At the MS-B86bl level, tetragonal Ga₂S₂Te in No. 109 shows a calculated largest gap near E_F of 2.447 eV and a calculated electronic gap between occupied and empty levels of 2.447 eV. At the DFT (LDA) level, monoclinic MgBa₂O₃ in No. 15 shows a calculated largest gap near E_F of 3.571 eV and a calculated electronic gap between occupied and empty levels of 3.571 eV. At the r2SCANh level, a Ge_Si center (site 5 of 5) in monoclinic ordered Sn₀.₅Si₂.₅N₄ in No. 6 (1 in 10) shows a calculated largest gap near E_F of 4.244 eV and a calculated electronic gap between occupied and empty levels of 4.244 eV. At the M05-2X level, a Gd_In center in trigonal InSiTe₃ in No. 162 (1 in 6) shows a calculated largest gap near E_F of 3.345 eV, a calculated electronic gap between occupied and empty levels of 3.345 eV, a total magnetization of the cell of 7 μ_B and a largest local spin magnetic moment μ_spin of 7.022 μ_B. According to DD-RSH-CAM, monoclinic indium vanadate in No. 12 has a calculated largest gap near E_F of 6.461 eV and a calculated electronic gap between occupied and empty levels of 6.461 eV. At the DFT-HSE06 level, a P_O center (site 7 of 7) in triclinic CsHS₂O₇ in No. 2 (1 in 28) shows a calculated largest gap near E_F of 2.894 eV, a calculated electronic gap between occupied and empty levels of 2.894 eV, a total magnetization of the cell of 1 μ_B and a largest local spin magnetic moment μ_spin of 0.455 μ_B. At the DFT-HSE06 level, a Cd_Pb center in litharge (lead(II) oxide) (1 in 16) shows a calculated largest gap near E_F of 2.163 eV and a calculated electronic gap between occupied and empty levels of 2.163 eV. Experimentally, undoped PbO (α-PbO litharge, tetragonal, P4/nmm) has a band gap of 1.92 eV. At the DFT-HSE06 level, CaCrF5 in C2/c shows a calculated largest gap near E_F of 4.660 eV, a calculated electronic gap between occupied and empty levels of 4.660 eV and a largest local spin magnetic moment μ_spin of 2.853 μ_B. According to DFT-HSE06, an Ag_Au center in trigonal Au₃FrSe₂ in No. 164 (1 in 18) (remark: doubtful: it relaxed to a cell whose proportions differ from the given one's by over 8%) has a calculated largest gap near E_F of 2.893 eV and a calculated electronic gap between occupied and empty levels of 2.893 eV. At the SCAN+rVV10 level, a Sc_Ti center in orthorhombic ordered Hf₀.₅Ti₀.₅O₂ in No. 30 (1 in 4) shows a calculated largest gap near E_F of 3.496 eV and a calculated electronic gap between occupied and empty levels of 0.000 eV. In experiments on Hf0.5Ti0.5O2 (orthorhombic, Pbcn), the optical gap is 3.42 eV (nanostructure, nanocrystalline sputtered film, allowed indirect transition, optical transmission). According to DFT-HSE06, Cr substituting for Ti in geikielite (MgTiO3) in R-3 (1 in 8) has a calculated largest gap near E_F of 2.828 eV, a calculated electronic gap between occupied and empty levels of 2.828 eV, a total magnetization of the cell of 2 μ_B and a largest local spin magnetic moment μ_spin of 1.747 μ_B. When undoped MgTiO3 (geikielite, R-3) is measured, the band gap is 3.7 eV. At the vdW-DF2 level, Sb substituting for V in LuVO4 in C2/c (1 in 4) shows a calculated largest gap near E_F of 2.839 eV and a calculated electronic gap between occupied and empty levels of 2.839 eV. Measurements on undoped LuVO4 (I41/amd) find a band gap of 3.76 eV (optical absorption). According to TM, Ga substituting for Be (site 1 of 2) in Be2SnSiP4 in I-4 (1 in 10) has a calculated largest gap near E_F of 1.022 eV and a calculated electronic gap between occupied and empty levels of 0.000 eV. According to HISS, an Al_In center (site 1 of 8) in triclinic ordered InP₀.₇₅Sb₀.₂₅ in No. 1 (1 in 16) has a calculated largest gap near E_F of 0.684 eV and a calculated electronic gap between occupied and empty levels of 0.684 eV. According to DFT-PBEsol, a Vac_Cu⁰ center in orthorhombic ZrMnCu₂S₄ in No. 42 (32-atom cell) has a calculated largest gap near E_F of 0.850 eV and a calculated electronic gap between occupied and empty levels of 0.000 eV. At the DFT-HSE06 level, tetragonal AlIn₄CuSe₈ in No. 111 shows a calculated largest gap near E_F of 1.298 eV and a calculated electronic gap between occupied and empty levels of 1.298 eV. At the HSE12s level, orthorhombic yttrium(III) telluride in No. 70 shows a calculated largest gap near E_F of 1.269 eV and a calculated electronic gap between occupied and empty levels of 1.269 eV. According to DFT-HSE06, Bi substituting for S in Ag4TeO4S in P213 (1 in 4) has a calculated largest gap near E_F of 1.049 eV and a calculated electronic gap between occupied and empty levels of 0.000 eV. According to DFT-PBEsol, a Se_I center in monoclinic MgH₄O₂I₂ in No. 12 (1 in 6) has a calculated largest gap near E_F of 3.285 eV and a calculated electronic gap between occupied and empty levels of 0.172 eV. According to DFT-r2SCAN, rhombohedral TaBiBa₂O₆ has a calculated largest gap near E_F of 2.913 eV and a calculated electronic gap between occupied and empty levels of 2.913 eV. Experimentally, TaBiBa2O6 (R-3) has a band gap of 3.2 eV (film, 40 nm, optical absorption). At the DFT-r2SCAN level, P substituting for Se (3-fold site) in Bi2Se3O10 in C2/c (1 in 6) shows a calculated largest gap near E_F of 1.316 eV and a calculated electronic gap between occupied and empty levels of 1.316 eV. According to AK13, BaSb2B2O7 in R32 has a calculated largest gap near E_F of 3.263 eV and a calculated electronic gap between occupied and empty levels of 3.263 eV. According to DFT-HSE06, a Ga_In⁰ center (site 1 of 2) in monoclinic GaIn₂ScO₆ in No. 8 (30-atom cell) has a calculated largest gap near E_F of 3.666 eV and a calculated electronic gap between occupied and empty levels of 3.666 eV. At the DFT-HSE06 level, Er substituting for Sc in thortveitite-type Sc2Ge2O7 in C2/m (1 in 6) (remark: doubtful) shows a calculated largest gap near E_F of 6.058 eV. At the DFT-HSE06 level, KNbO3 in P4mm shows a calculated largest gap near E_F of 2.954 eV and a calculated electronic gap between occupied and empty levels of 2.954 eV. At the HISS level, monoclinic NiCsC₃N₃S₃ in No. 14 shows a calculated largest gap near E_F of 4.111 eV, a calculated electronic gap between occupied and empty levels of 4.111 eV and a largest local spin magnetic moment μ_spin of 1.735 μ_B. At the r2SCAN+rVV10 level, a Cl_S center in monoclinic KN₂O₂SF₅ in No. 11 (1 in 4) shows a calculated largest gap near E_F of 1.436 eV and a calculated electronic gap between occupied and empty levels of 1.436 eV. According to DD-RSH-CAM, rhombohedral gallium oxide in No. 160 has a calculated largest gap near E_F of 4.936 eV and a calculated electronic gap between occupied and empty levels of 4.936 eV. Experimentally, Ga2O3 (C2/m) has a band gap of 4.9 eV (bulk). According to DFT-HSE06, a Cd_Zn center in zinc metagermanate ilmenite (1 in 8) has a calculated largest gap near E_F of 4.183 eV and a calculated electronic gap between occupied and empty levels of 4.183 eV. At the DFT-HSE06 level, a Pt_Bi center in eulytite (bismuth orthosilicate) (1 in 8) shows a calculated largest gap near E_F of 2.897 eV, a calculated electronic gap between occupied and empty levels of 2.897 eV, a total magnetization of the cell of 1 μ_B and a largest local spin magnetic moment μ_spin of 0.533 μ_B. As measured, undoped Bi4Si3O12 (I-43d) has an optical gap of 4.35 eV (single crystal, transmission cut-off wavelength). According to DFT-r2SCAN, a Sn_Ga center (site 1 of 2) in monoclinic Ga₄CaO₇ in No. 15 (1 in 8) has a calculated largest gap near E_F of 2.946 eV and a calculated electronic gap between occupied and empty levels of 0.000 eV. According to DFT-HSE06, a Cd_Hg center in tetragonal SnHgLi₂Te₄ in No. 121 (1 in 4) has a calculated largest gap near E_F of 1.311 eV and a calculated electronic gap between occupied and empty levels of 1.311 eV.